{"formula": "LaMn2Si2", "sg": "I4/mmm", "xc": "PET-OMat-S (machine-learned potential)", "volume per atom [Å³/atom]": 17.1, "experiment": "volume 17.96 Å³/atom (diffraction)"}
{"formula": "orthorhombic TiTa2C2", "sg": "Immm, #71", "xc": "HSE06", "θ_D^el [K]": 472.3}
{"formula": "rhombohedral Sr3CuAg2As3", "sg": "R32, #155", "xc": "PBEsol", "D(E) averaged from about 0.4 eV below to about 0.4 eV above E_F [states/eV per atom]": 0.219, "Hill-averaged shear modulus G_H [GPa]": 34.02, "VRH-averaged elastic modulus E [GPa]": 85.63, "maximum phonon frequency at Γ (simulation cell) [cm⁻¹]": 224.9, "energy of mixing ΔE_mix (reference states: SrCuAs and SrAgAs, both in space group P-6m2) [meV/atom]": -1.181, "Poisson's ratio from the Hill-averaged bulk and shear moduli": 0.259}
{"formula": "GaAlSb2", "sg": "I-42d", "xc": "HSE06", "calculated direct gap E_g,dir [eV]": 1.461, "direction-averaged hole mass m_h (harmonic mean) [m_e]": 0.144}